How well do first-principles methods describe C14H18N2S6 (P-1)?

Volume. Calculations give 10.54 Å³/atom with r2SCAN+rVV10. Measurements give 10.94 Å³/atom (100 K, diffraction).